Computed values

tetragonal PdO in P42/mmc | r²SCAN+rVV10//rev-vdW-DF2 (remark: not checked against measurements; counts from a falsely ferromagnetic state of an element) | energy of formation -0.62 eV per atom [experiment: formation enthalpy = -112.6 kJ/mol (298 K)]
hexagonal ZrI3 in No. 193 | optB88-vdW//rev-vdW-DF2 (remark: not checked against measurements; has imaginary modes) | energy of formation (from solid Zr and I₂ gas) -1.34 eV per atom
orthorhombic Al3Hf2 in No. 43 | optB88-vdW//rev-vdW-DF2 | energy of formation -0.43 eV per atom
A15 AlMo3 | r²SCAN+rVV10//rev-vdW-DF2 | energy of formation -0.25 eV per atom
tetragonal Zn5V4 in No. 139 | RPBE//rev-vdW-DF2 (remark: not checked against measurements) | energy of formation -0.04 eV per atom
cubic Al2Pd in No. 225 | optB88-vdW//rev-vdW-DF2 (remark: counts from a falsely ferromagnetic state of an element) | energy of formation -0.67 eV per atom
B2 AlIr in No. 221 | RPBE//rev-vdW-DF2 | energy of formation -0.92 eV per atom [experiment: formation enthalpy = -185.5 kJ/mol (powder, direct synthesis calorimetry)]
Magnéli phase V5O9 | r²SCAN+rVV10//rev-vdW-DF2 (remark: not checked against measurements; open d shells are described poorly without a U) | energy of formation -2.73 eV per atom [experiment: formation enthalpy = -3393 kJ/mol (powder, 298.15 K, combustion calorimetry)]
monoclinic V6O13 in No. 12 | rev-vdW-DF2 (remark: not checked against measurements; open d shells are described poorly without a U) | energy of formation -2.49 eV per atom [experiment: formation enthalpy = -4456 kJ/mol, or -2.4307 eV/atom (298 K)]
cubic NbO in No. 221 | RPBE//rev-vdW-DF2 (remark: not checked against measurements; has imaginary modes) | energy of formation -1.85 eV per atom [experiment: formation enthalpy = -405.8 kJ/mol (298 K)]
zinc-blende CuCl in No. 216 | optB88-vdW//rev-vdW-DF2 (remark: not checked against measurements; has imaginary modes) | energy of formation -0.56 eV per atom [experiment: formation enthalpy = -134 kJ/mol (298.15 K)]
Pt2Al3 in P-3m1 | rev-vdW-DF2 | energy of formation -0.99 eV per atom [experiment: formation enthalpy = -475 kJ/mol (quoted from the de Boer and Pretorius compilations)]
cubic ScB12 | r²SCAN+rVV10//rev-vdW-DF2 (remark: not checked against measurements; counts from a magnetic state of an element, which rev-vdW-DF2 finds nonmagnetic) | energy of formation -0.23 eV per atom
fluorite-type CoSi2 | r²SCAN+rVV10//rev-vdW-DF2 | energy of formation -0.42 eV per atom [experiment: formation enthalpy = -24.6 kcal/mol (298 K)]
orthorhombic Ti7Cl16 in No. 58 | r²SCAN+rVV10//rev-vdW-DF2 (remark: not checked against measurements; open d shells are described poorly without a U; a lower electronic state may exist) | energy of formation -1.94 eV per atom
cubic TiRu in No. 221 | PBEsol on rescaled r²SCAN geometries | energy of formation -0.75 eV per atom [experiment: formation enthalpy = -0.7981 eV/atom (calorimetry)]
antifluorite Rh2P | optB88-vdW//rev-vdW-DF2 (remark: not checked against measurements) | energy of formation (from solid Rh and black phosphorus) -0.69 eV per atom
orthorhombic W2C | optB88-vdW//rev-vdW-DF2 (remark: not checked against measurements) | energy of formation -0.04 eV per atom [experiment: W2C (phase not stated): formation enthalpy = -6.3 kcal/mol (298 K, combustion calorimetry)]
A15 Mo3Si in No. 223 | r²SCAN+rVV10//rev-vdW-DF2 in VASP | energy of formation -0.34 eV per atom [experiment: formation enthalpy = -116.4 kJ/mol (cubic)]
ScCl3 in R-3 | rev-vdW-DF2 (remark: not checked against measurements; has imaginary modes) | energy of formation -2.32 eV per atom [experiment: formation enthalpy = -2.397 eV/atom (298 K)]
cubic Al4Cu9 in No. 215 | RPBE//rev-vdW-DF2 | energy of formation -0.21 eV per atom [experiment: formation enthalpy = -0.234 eV/atom (298 K)]
beta-ZrSi in Cmcm | r²SCAN+rVV10//rev-vdW-DF2 | energy of formation -1.01 eV per atom [experiment: ZrSi (phase not stated): formation enthalpy = -147.8 kJ/mol]
Pd2Si in P-62m | r²SCAN+rVV10//rev-vdW-DF2 (remark: counts from a falsely ferromagnetic state of an element) | energy of formation -0.69 eV per atom [experiment: formation enthalpy = -240 kJ/mol (298 K)]
monoclinic MoBr4 in No. 12 | rev-vdW-DF2 (remark: not checked against measurements; open d shells are described poorly without a U) | energy of formation (from solid Mo and Br₂ gas) -0.78 eV per atom
hexagonal Al4Zr5 in No. 193 | rev-vdW-DF2 | energy of formation -0.43 eV per atom [experiment: formation enthalpy = -468 kJ/mol, or -0.5389 eV/atom (Knudsen effusion)]
triclinic WO3 in P-1 | r²SCAN+rVV10//rev-vdW-DF2 (remark: not checked against measurements; has imaginary modes) | energy of formation -2.33 eV per atom [experiment: formation enthalpy = -843 kJ/mol (triclinic)]
ε-Ti2N in No. 136 | rev-vdW-DF2 (remark: not checked against measurements) | energy of formation -1.43 eV per atom [experiment: formation enthalpy = -397.4 kJ/mol (handbook value quoted as experimental)]
MoF6 in Pnma | rev-vdW-DF2 (remark: not checked against measurements; has imaginary modes) | energy of formation -2.58 eV per atom
β1-V2H | rev-vdW-DF2 (remark: not checked against measurements) | energy of formation -0.15 eV per atom
orthorhombic Ta3N5 in No. 63 | rev-vdW-DF2 (remark: not checked against measurements) | energy of formation -1.16 eV per atom [experiment: formation enthalpy = -849.8 kJ/mol, or -1.101 eV/atom (powder, high-temperature oxide melt drop solution calorimetry)]
B1 ScP | r²SCAN+rVV10//rev-vdW-DF2 (remark: not checked against measurements; counts from a magnetic state of an element, which rev-vdW-DF2 finds nonmagnetic) | energy of formation (from solid Sc and black phosphorus) -1.72 eV per atom
WC in P-6m2 | r²SCAN+rVV10 on rescaled r²SCAN geometries | energy of formation -0.21 eV per atom [experiment: formation enthalpy = -41 kJ/mol, or -0.21 eV/atom (simple hexagonal metal sublattice, 298 K)]